{"formula": "orthorhombic SrSn₂", "sg": "Imma, no. 74", "xc": "PBEsol with the coupling to phonons", "Sommerfeld coefficient [mJ/(mol K²)]": 6.25}
{"formula": "rhombohedral CdHfO₃", "sg": "R3c, no. 161", "case": "temperature: 300", "xc": "Boltzmann equation in PET-MAD, on a structure that the potential relaxed and DFT didn't", "average lattice thermal conductivity at room temperature from the Boltzmann transport equation with a machine-learned potential [W/(m·K)]": 5.20, "BTE-calculated κ_latt in the direction of easiest heat flow at room temperature (ML interatomic potential) [W/(m·K)]": 5.42, "phonon thermal conductivity κph in the direction where it is lowest, from the Boltzmann equation with an ML potential at room temperature [W/(m·K)]": 4.74, "anisotropy factor κ_lat(max)/κ_lat(min) at room temperature from the BTE with MLIP force constants": 1.14, "average lattice thermal conductivity without isotope scattering at room temperature from the Boltzmann transport equation with a machine-learned interatomic potential [W/(m·K)]": 5.23, "mean relative phonon linewidth at room temperature (BTE, machine-learning potential) [%]": 2.9}
{"formula": "Ba2SbCl", "sg": "R-3m", "xc": "r²SCAN+rVV10", "calculated EP at the smallest direct gap [eV]": 0.68}
{"formula": "AgBi(IO3)4", "sg": "Cc", "xc": "rev-vdW-DF2", "calculated smallest valence-to-conduction band separation at the same k-point [eV]": 2.15}
{"formula": "trigonal Tl₂MgCl₂", "sg": "P-3m1, no. 164", "xc": "r²SCAN+rVV10", "ΔEf [eV atom⁻¹]": -1.22}
{"formula": "orthorhombic KCa₄(BO₃)₃", "sg": "Amm2, no. 38", "xc": "HSE06", "calculated Eg [eV]": 6.29}
{"formula": "orthorhombic KP", "sg": "P2₁2₁2₁, no. 19", "xc": "r²SCAN+rVV10", "V/N [Å³/atom]": 27.2, "measured": "volume 27.59 Å³/atom (diffraction)"}
{"formula": "NaBe2F5", "sg": "P321", "xc": "r²SCAN+rVV10", "net magnetization [μB/atom]": 0.00}
{"formula": "Ca2NBr", "sg": "R-3m", "xc": "HSE06", "calculated Eg [eV]": 3.55}
{"formula": "Zn19Si9O36(SO4)", "sg": "P1", "xc": "r2SCAN", "V/N [Å³/atom]": 11.5}
{"formula": "K3Cu2AuAs2", "sg": "C2/m", "xc": "r²SCAN+rVV10", "V/N [Å³/atom]": 24.6}
{"formula": "tetragonal ordered Na₀.₅Li₀.₅BeF₃", "sg": "P4₃2₁2, no. 96", "xc": "r2SCAN", "V/N [Å³/atom]": 10.9}
{"formula": "rhombohedral CaHfO₃", "sg": "R3c, no. 161", "xc": "HSE06", "V/N [Å³/atom]": 13.0}
{"formula": "hexagonal CaPt₃Si₂", "sg": "P6/mmm, no. 191", "xc": "PBE", "V/N [Å³/atom]": 17.4}
{"formula": "tetragonal NaICl₄", "sg": "P4/mbm, no. 127", "xc": "r2SCAN", "ΔEf [eV atom⁻¹]": -0.86}
{"formula": "orthorhombic Cs₂HfSe₃", "sg": "Cmcm, no. 63", "xc": "r²SCAN+rVV10", "ρ [g/cm³]": 5.18, "energy above the convex hull of competing phases [meV/atom]": -70, "cohesive energy [eV atom⁻¹]": 4.35}
{"formula": "KLa4Ti3NbO15", "sg": "P-3", "case": "(0001) surface, another cut", "xc": "r2SCAN", "E_surf [J/m2]": 0.88}
{"formula": "monoclinic MgMnI₅", "sg": "Cm, no. 8", "xc": "HSE06", "calculated Eg [eV]": 0.00}
{"formula": "YCo2SnC", "sg": "Cmcm", "xc": "r2SCAN", "V/N [Å³/atom]": 15.2}
{"formula": "tetragonal Na₂CaTl", "sg": "P4mm, no. 99", "xc": "r²SCAN+rVV10", "flat-surface solar absorptance [%]": 22, "−Re(ε)/Im(ε) at a wavelength of 555 nm": 1.55, "optical reflectivity at a wavelength of 555 nm [%]": 71, "daylight transmittance at a film thickness of 10 nm [%]": 56, "difference in reflectivity between polarization directions at a wavelength of 555 nm [points]": 13, "plasma frequency anisotropy ωp,mid/ωp,max along the principal axes": 0.98}
{"formula": "cubic NbNiTl", "sg": "F-43m, no. 216", "xc": "HSE06 with spin-orbit coupling", "bandgap calculated using HSE06 with SOC [eV]": 0.17, "signed inversion gap at the HSE06 level (positive if normal, negative if inverted) [eV]": -0.17, "topologically nontrivial band gap calculated with HSE06 [eV]": 0.17}
{"formula": "orthorhombic Sr₂Pd₂Cd", "sg": "Immm, no. 71", "xc": "r2SCAN", "flat-surface solar absorptance [%]": 42, "−Re(ε)/Im(ε) at a wavelength of 633 nm": 0.25, "optical reflectivity at a wavelength of 633 nm [%]": 46, "daylight transmittance at a film thickness of 10 nm [%]": 42, "difference in reflectivity between polarization directions at a wavelength of 633 nm [points]": 22, "plasma frequency anisotropy ωp,mid/ωp,max along the principal axes": 0.83}
{"formula": "trigonal NaBaLaH₆", "sg": "P3, no. 143", "xc": "r²SCAN with spin-orbit coupling", "CB-edge spin splitting Δc from r2SCAN [meV]": 12, "fraction of the valence-band-edge spin texture along a single axis (r2SCAN) [%]": 100, "r²SCAN spin-splitting energy ΔE at the VBM [meV]": 2, "r2SCAN Rashba coefficient αR at the valence band maximum [eV Å]": 0.10, "valley splitting energy at the top of the valence band with the r2SCAN meta-GGA [meV]": 0.000}
{"formula": "Ac3Ir", "sg": "R-3m", "xc": "r2SCAN", "ΔEf [eV atom⁻¹]": -0.42}
{"formula": "monoclinic ordered TaNiGe₀.₁₂₅Si₀.₈₇₅", "sg": "Pm, no. 6", "xc": "r2SCAN", "ΔEf [eV atom⁻¹]": -0.46}
{"formula": "cubic ordered Sr₀.₂₅Ca₀.₇₅Bi", "sg": "Pm-3m, no. 221", "xc": "r2SCAN", "lowest plasma energy ħω_p over all polarisations [eV]": 3.31, "flat-surface solar absorptance [%]": 55, "−Re(ε)/Im(ε) at a wavelength of 633 nm": 1.49, "optical reflectivity at a wavelength of 633 nm [%]": 67, "light transmittance τv for a 10-nm-thick layer [%]": 76}
{"formula": "tetragonal RbZn₄Sb₃", "sg": "P4/mmm, no. 123", "xc": "HSE06", "calculated Eg [eV]": 0.00}
{"formula": "monoclinic Sr₂Sb₂O₂Se₃", "sg": "C2/m, no. 12", "xc": "r2SCAN", "electron DOS mass [m_e]": 0.68, "electron effective mass in the lightest direction [m_e]": 0.16, "largest principal value of the conduction-band effective mass tensor [m_e]": 5.41, "energy separation to the next conduction band at the CBM [eV]": 0.78, "hole DOS mass [m_e]": 0.53, "hole effective mass in the lightest direction [m_e]": 0.18}
{"formula": "tetragonal WSF₄", "sg": "I4mm, no. 107", "xc": "a switching path (energies and Berry phases in r²SCAN+D4)", "intrinsic ferroelectric switching field Esw [MV/cm]": 34.7}
{"formula": "rhombohedral Rb₂CuRhBr₆", "sg": "R-3, no. 148", "xc": "r²SCAN+rVV10", "remark": "without LO-TO splitting", "highest-frequency Γ mode without LO–TO splitting [cm^-1]": 220}
{"formula": "ScSbO4", "sg": "Cmmm", "xc": "HSE06", "calculated Eg [eV]": 3.54}
{"formula": "tetragonal Li₂HgSnTe₄", "sg": "I-4, no. 82", "xc": "at 0 K, r²SCAN+rVV10", "largest component of the clamped Pockels tensor [pm/V]": 11.54, "max. n³r^S [pm/V]": 229.0, "best-direction ratio of clamped n³r to the dielectric constant along the field [pm/V]": 19.46}